Computed values

## orthorhombic CFe4OV4 in Pmmm
GGA-PBEsol results
remark: doubtful
crystal density: 6.899 g cm⁻³
⟨d_NN⟩: 2.042 Å
unit cell dimension a: 3.710 Å
b-axis lattice constant: 3.816 Å
lattice parameter c: 7.739 Å
average distance from the V site to its 2 nearest neighbors: 1.908 Å

## monoclinic In3O6Sc in Cm
r²SCAN results
crystal density: 6.221 g cm⁻³
⟨d_NN⟩: 2.076 Å
unit cell dimension a: 12.04 Å
b-axis lattice constant: 3.263 Å
lattice parameter c: 6.886 Å
interaxial angle β in the conventional cell: 106.6 deg

## tetragonal AlLi2PTe in P4/mmm
GGA-PBEsol results
crystal density: 3.459 g cm⁻³
⟨d_NN⟩: 2.527 Å
unit cell dimension a: 3.558 Å
lattice parameter c: 7.563 Å
average distance from the Al site to its 4 nearest neighbors: 2.516 Å

## orthorhombic scandium orthotantalate in Cmc21
GGA-PBE results
crystal density: 6.127 g cm⁻³
⟨d_NN⟩: 1.970 Å
unit cell dimension a: 3.751 Å
b-axis lattice constant: 15.92 Å
lattice parameter c: 5.265 Å
average distance from the Sc site to its 9 nearest neighbors: 2.511 Å

## cubic AsCd in Fm-3m
GGA-PBE results
crystal density: 6.866 g cm⁻³
⟨d_NN⟩: 2.830 Å
unit cell dimension a: 5.659 Å
minimum pair distance r_min around Cd sites: 2.830 Å
lab value: AsCd (orthorhombic, Pbca): density 6.63 g/cm³

## WVO4 in P-6m2
PBE+D3(BJ) results
crystal density: 7.500 g cm⁻³
⟨d_NN⟩: 2.002 Å
unit cell dimension a: 2.793 Å
lattice parameter c: 9.791 Å
average distance from the V site to its 6 nearest neighbors: 1.967 Å

## zinc-blende Si0.5Ge0.5 in F-43m, (001) in-plane biaxial strain of -0.8%
GGA-PBEsol results
crystal density: 3.977 g cm⁻³
⟨d_NN⟩: 2.390 Å
minimum first-shell distance around Ge: 2.390 Å
maximum distance from Ge to its first-shell neighbors: 2.390 Å
(001) out-of-plane strain: 0.604 %

## orthorhombic BiO6Sn2Ta in Pmm2
r2SCAN+rVV10 results
crystal density: 7.470 g cm⁻³
⟨d_NN⟩: 2.057 Å
unit cell dimension a: 3.854 Å
b-axis lattice constant: 7.941 Å
lattice parameter c: 5.254 Å
average distance from the Sn site to its 6 nearest neighbors: 2.514 Å

## cubic AgBa2Sb in Fm-3m, (110) in-plane biaxial strain of +0.5%
GGA-PBE results
crystal density: 5.716 g cm⁻³
⟨d_NN⟩: 3.613 Å
minimum first-shell distance around Sb: 3.615 Å
maximum distance from Sb to its first-shell neighbors: 3.632 Å
(110) out-of-plane strain: -0.335 %

## cubic ordered RbTa0.5Nb0.5O3 in Fm-3m
GGA-PBEsol results
crystal density: 6.876 g cm⁻³
⟨d_NN⟩: 2.180 Å
unit cell dimension a: 8.054 Å
average distance from the Rb site to its 12 nearest neighbors: 2.847 Å

## LiGa2 in P6/mmm
GGA-PBEsol results
crystal density: 4.807 g cm⁻³
lattice parameter c: 3.101 Å
average distance from the Li site to its 12 nearest neighbors: 2.946 Å

## CdS in P-6m2
PBE+D3(BJ) results
crystal density: 5.814 g cm⁻³
⟨d_NN⟩: 2.751 Å
unit cell dimension a: 3.731 Å
lattice parameter c: 3.422 Å
minimum pair distance r_min around Cd sites: 2.751 Å
lab value: CdS (hexagonal, P63mc): density 4.83 g/cm³ (293 K)

## tetragonal Ba2GaN4Ta in P4mm
GGA-PBEsol results
crystal density: 7.407 g cm⁻³
⟨d_NN⟩: 2.143 Å
unit cell dimension a: 4.014 Å
lattice parameter c: 8.090 Å
Ba-site bond distance averaged over the first neighbor shell: 2.815 Å

## orthorhombic O3PbRu in Imma
GGA-PBE results
crystal density: 9.364 g cm⁻³
⟨d_NN⟩: 2.120 Å
unit cell dimension a: 5.615 Å
b-axis lattice constant: 7.894 Å
lattice parameter c: 5.701 Å
average distance from the Pb site to its 5 nearest neighbors: 2.548 Å
lab value: a = 5.57, b = 7.745, c = 5.662 Å (25 K, synchrotron X-ray and neutron powder diffraction, on the paper's own axes)

## rhombohedral ordered HfSi1.5Ge2.5 in R3m
GGA-PBE results
crystal density: 5.488 g cm⁻³
⟨d_NN⟩: 2.481 Å
unit cell dimension a: 4.019 Å
lattice parameter c: 52.19 Å
average distance from the Hf site to its 4 nearest neighbors: 2.626 Å

## vanadium(IV) oxide(R), spins antiparallel between neighbouring (001) planes
GGA-PBEsol results
crystal density: 4.804 g cm⁻³
⟨d_NN⟩: 1.897 Å
lab value: VO2 (tetragonal, P42/mnm): density 4.65 g/cm³ (theoretical density)

## beta-AuTi3 in Pm-3n, (001) in-plane biaxial strain of -2%
r²SCAN results
crystal density: 8.828 g cm⁻³
⟨d_NN⟩: 2.580 Å
minimum first-shell distance around Ti: 2.476 Å
maximum distance from Ti to its first-shell neighbors: 3.130 Å
(001) out-of-plane strain: 1.348 %

## MgGeCS in Pmm2
GGA-PBEsol results
crystal density: 3.497 g cm⁻³
⟨d_NN⟩: 2.104 Å
unit cell dimension a: 3.347 Å
b-axis lattice constant: 3.630 Å
lattice parameter c: 5.511 Å
average distance from the Mg site to its 2 nearest neighbors: 2.167 Å

## monoclinic PtSe2TaTe2 in P2/m
PBE+D3(BJ) results
crystal density: 9.241 g cm⁻³
⟨d_NN⟩: 2.617 Å
unit cell dimension a: 5.881 Å
b-axis lattice constant: 3.714 Å
lattice parameter c: 6.493 Å
interaxial angle β in the conventional cell: 90.28 deg

## tetragonal MgO6Pb2Te in P4/mmm, ordered P4/mmm structure with 67% unlike-atom pairs
GGA-PBE results
crystal density: 8.183 g cm⁻³
⟨d_NN⟩: 2.140 Å

## rhombohedral AlN4Y3 in R-3m
GGA-PBEsol results
crystal density: 5.666 g cm⁻³
⟨d_NN⟩: 2.320 Å
unit cell dimension a: 3.325 Å
lattice parameter c: 32.11 Å
average distance from the Y site to its 6 nearest neighbors: 2.385 Å

## FeCoGa2 in P4/mmm
GGA-PBEsol results
crystal density: 9.165 g cm⁻³
⟨d_NN⟩: 2.462 Å
unit cell dimension a: 2.845 Å
lattice parameter c: 5.689 Å
average distance from the Co site to its 14 nearest neighbors: 2.629 Å

## Nb4Pb4C5Ge3 in P3m1
rev-vdW-DF2 results
crystal density: 7.744 g cm⁻³
⟨d_NN⟩: 2.330 Å
unit cell dimension a: 3.628 Å
lattice parameter c: 27.82 Å
average distance from the Nb site to its 4 nearest neighbors: 2.326 Å

## orthorhombic CuNi2Ru in Cmmm
LDA results
crystal density: 10.50 g cm⁻³
⟨d_NN⟩: 2.487 Å
unit cell dimension a: 5.019 Å
b-axis lattice constant: 7.144 Å
lattice parameter c: 2.487 Å
average distance from the Ru site to its 12 nearest neighbors: 2.507 Å